First-principles data

When gamma-CsPbI3 is calculated with PET-OMat-S (machine-learned potential), the formation energy is -1.2 eV/atom. Experimentally, CsPbI3 (Pnma) has a formation enthalpy of -538.9 kJ/mol, or -1.117 eV/atom (solution calorimetry in DMSO). When PbSiCS (R3m, #160) is calculated with PET-MAD-S 1.6+D3(BJ) (machine-learned potential), the formation energy is 0.4 eV/atom. We ran PET-MAD-S 1.6 (machine-learned potential) on Cs4SnPb3I12 (I4/m, #87) and found that its formation energy is -1.3 eV/atom. When ZrAs2 (Pnma, #62) is calculated with TPSS (remark: doubtful: it includes the strain energy of another functional's geometry), the formation energy is -0.9 eV/atom.